PET-OMAD-S (machine-learned potential) gives AlIn$_3$AsSb$_3$ (Pmm2) a heat of formation of -0.1 eV per atom.
r²SCAN predicts that Be$_2$Zn$_2$TeSe$_3$ (Pm) has a mean interatomic distance between tellurium and its 4 nearest neighbouring atoms of 2.493 Å and a mean interatomic distance between selenium and its 4 nearest neighbouring atoms of 2.373 Å.
GGA-PBEsol gives zincblende cadmium(II) telluride (+2.25% shear, axes [001] and [110]) (remark: doubtful) a static dielectric constant ε$_0$ of 12. In experiments on unstrained CdTe (zincblende, F-43m), the static permittivity is 10.2 (300 K).
MN15-L gives Ca3MgO (Pm-3m) an electronic DOS in a window of about ±0.2 eV centered on the Fermi energy of 0.490 states/eV per atom.
PET-OMat-S (machine-learned potential) gives Al$_4$N$_3$P (P-43m) a VRH shear modulus G of 82.63 GPa, a VRH Young's modulus of 210.4 GPa, an elastic constant C$_{11}$ of 225.9 GPa, an elastic constant C$_{12}$ of 119.1 GPa, an elastic constant C$_{44}$ of 110.7 GPa and an isotropic Poisson ratio (VRH) of 0.273.
r²SCAN gives Al2Se5 (I4/m) a lattice constant a of 7.428 Å, a lattice parameter c of 6.403 Å, a theoretical density of 4.219 g/cm^3, a mean NN distance of 2.453 Å and a mean interatomic distance between selenium and its 3 nearest neighbouring atoms of 2.537 Å.
GGA-PBEsol gives alpha-cristobalite GeO2 (P41212) (+2.25% uniaxial strain along [100]) (remark: without LO-TO splitting) a highest Γ-point phonon frequency of 915 cm^-1. Experiment gives unstrained GeO2 (rutile-type, P42/mnm) a highest zone-centre phonon of 873 cm⁻¹ (300 K, micro-Raman spectroscopy).
r²SCAN predicts that LiLa2CuO2Te2 (P-4m2) (remark: doubtful: two programs disagree under PBEsol) has a linear birefringence (e-ray index minus o-ray index) of -0.119.